We ran r2SCAN on YCo3B2 (space group P6/mmm, #191) and found that its N(E) within ~0.2 eV of EF is 0.515 states/eV per atom.

When CsMoTeO6 (space group P312, #149) is calculated with MACE-MPA-0 (machine-learned potential) (remark: without LO-TO splitting), the ω_max(Γ) is 629 cm^-1.

When Ruddlesden-Popper Sr2SnO4 (space group I4/mmm, #139) (at 1.5 GPa) is calculated with PBEsol, the average volume per atom is 15 Å³/atom.

When NbSnS2Se2 (space group R3m, #160) (at 3 GPa) is calculated with HSE06+D3(BJ), the computed energy gap is 0.0 eV.

We ran r2SCAN on Ca2CuO3 (space group Immm, #71) (at 15 GPa) and found that its lattice constant a is 3.080 Å, its lattice constant b is 3.690 Å, its cell parameter along the c axis is 11.82 Å, its calculated density is 4.738 g/cm3, its average nearest-neighbour interatomic distance is 1.996 Å and its minimum first-shell coordination distance d_min of Ca is 2.236 Å. Experiment gives Ca2CuO3 (Immm) a = 3.259, b = 3.779, c = 12.239 Å (diffraction, on the paper's own axes). Experiment gives Ca2CuO3 (Immm) at ambient pressure a density of 4.21 g/cm³ (single crystal, X-ray density).

We ran EAM (force field) on Co6PtPd (space group P4/mmm, #123) and found that its average volume per atom is 12 Å³/atom.

We ran r2SCAN on Zn8S5Se2Te (space group P3m1, #156) and found that its average volume per atom is 21 Å³/atom.

When Au2InGaTe4 (space group I-42m) (on the lattice of Ag2InGaTe4) is calculated with PBEsol, the average nearest-neighbour interatomic distance is 2.705 Å and the Au-site bond length averaged over the 4 nearest neighbours is 2.705 Å.

We ran PET-OMat-S (machine-learned potential) on Cs2Rh2NiS4 (space group Cm, #8) and found that its Hill-averaged shear modulus GH is 5.73 GPa, its polycrystalline Young's modulus (Hill) is 15.85 GPa, its maximum phonon frequency at Γ (simulation cell) is 376.8 cm^-1, its energy relative to the Fmmm ordering is 1.412 meV per atom, its Hill-averaged Poisson ratio is 0.383 and its isotropic aggregate VP is 2.552 km s⁻¹.

When NaBaTiBiO6 (space group F-43m, #216) (-0.5% biaxial strain in the (001) plane) is calculated with HSE06 (remark: doubtful), the harmonic average of the effective mass of holes over crystal directions is 1.259 m₀.

We ran PBEsol on In2YAl2N5 (space group I-4m2, #119) and found that its harmonic average of the effective mass of holes over crystal directions is 0.749 m₀.

We ran PBEsol+DMFT on W2VSnS8 (space group P3m1, #156) and found that its highest long-lived on-site d-electron moment in the paramagnetic (PM) phase is 0.666 μ_B, its max. instantaneous d moment is 1.887 μ_B and its quasiparticle mass enhancement 1/Z is 1.426.